Calculated properties

compound, symmetry, system, theory, remark, result, measured
Pd₂TeSeS₂, P1, "ordering with P1 symmetry, 67% of pairs unlike", PET-MAD-S 1.6 (machine-learned potential), doubtful: it relaxed to a cell whose proportions differ from the given one's by over 8%, volume 23 Å³/atom, -
Ca₃Ga₂O₆, I4/mmm, +1% uniaxial strain parallel to [100], DFT-r2SCAN, -, lattice constant c 19.04 Å; density 4.351 g/cm³; mean distance to the nearest neighbour 2.008 Å; shortest distance from O to its first shell of neighbours 1.860 Å; longest distance from O to its first shell of neighbours 1.940 Å; mean transverse strain -0.447 %, -
Ta₃NbMo₂, I4/mmm, +0.5% equibiaxial strain in (001), AM05, -, density of states within about 0.4 eV of the Fermi level 1.012 states/eV per atom, -
Ga3Al5N8, P1, P1 order with 58% unlike pairs, r²SCAN+D3(BJ), doubtful: it includes the strain energy of another functional's geometry, energy relative to the Pm order with 50% unlike pairs -5.325 meV/atom, -
LuCoPb, P6₃/mmc, -, DFT (LDA), -, computed band gap 0.0 eV, -
AlB2, P6/mmm, +3% uniaxial strain along [11-20], HSE12s, -, volume 9 Å³/atom, -
Cd₃ZnTe₄, P-43m, -, MS-PBEl, -, hole mass (harmonic mean over directions) 0.181 m_e, -
ThSi2-type barium digermanide, -, -, DFT-PBEsol, -, bulk modulus 46 GPa, -
MnNi₆Zn, P4/mmm, -, DFT-r2SCAN, -, net magnetic moment 0.8 μB/atom, -
simple cubic arsenic, -, -, rev-vdW-DF2, doubtful: two programs disagree under rev-vdW-DF2, volume 20 Å³/atom, "As (R-3m): volume 21.52 Å³/atom (299 K, diffraction)"
TaMoIr₂Co₄, Cmmm, "+1.5% strain along [001], no Poisson relaxation", DFT-r2SCAN, -, net magnetic moment 0.3 μB/atom, -
Sr₃Ca₅Ni₂S₁₂, R32, "-2.4% equibiaxial strain in (11-20), other strain components zero", DFT-PBEsol, -, "energy relative to the unstrained cell 11.05 meV/atom; mean in-plane stress, positive in tension -3.614 GPa", -
scandium dioxide, C2/m, -, TASK, -, computed smallest direct gap 4.649 eV, -
TaNbTi₄Mo₂, P-4m2, -, PET-OMat-S (machine-learned potential), -, formation energy 0.0 eV/atom, -
Zr₂ZnAl, P4/mmm, -, DFT-PBEsol, -, bulk modulus 111 GPa, -
Ti4SnSb, P-6m2, -, DFT-PBEsol, -, formation energy -0.4 eV/atom, -
VHfS₄, I-4, FM ordering, MS-B86bl, -, net magnetic moment 0.2 μB/atom, -
Cr₆AlSi, P4/mmm, -, LAK, doubtful, density of states within about 0.2 eV of the Fermi level 0.510 states/eV per atom; spin polarisation near the Fermi level -95.14 %; largest spin moment on one atom 2.781 μB, -
ullmannite-type IrBiSe, -, -, DFT-HSE06, -, volume 21 Å³/atom, -
Ba₃Mg₂Cu₂As₄, P-3m1, -, TASK, -, mean electron effective mass 0.73 m_e, -
Mg₂NiO₄, Cmmm, -, DFT-PBEsol, doubtful, mean electron effective mass 1.08 m_e, -
Zr₄N₂O₅, I4cm, -2% equibiaxial strain in (110), r²SCAN+rVV10, -, "energy relative to the unstrained cell 12.59 meV/atom; mean in-plane stress, positive in tension -8.668 GPa", -
Mo₂Se₃Te, R3m, -, DFT (LDA), doubtful: it includes the strain energy of another functional's geometry, formation energy -0.5 eV/atom, -
LaNiPtSn₂, P4/nmm, -, TM, -, formation energy -0.8 eV/atom, -